First-principles data

We ran DFT-HSE06 on orthorhombic CsTe (Pbam) and found that its theoretical minimum direct energy gap is 1.893 eV.
We ran DFT-PBEsol on gray tin (Sn) (+4.5% isotropic strain within the (001) plane) and found that its volume is 36 A^3/atom. In the lab, unstrained Sn (Fd-3m) shows a volume of 34.19 Å³/atom (diffraction).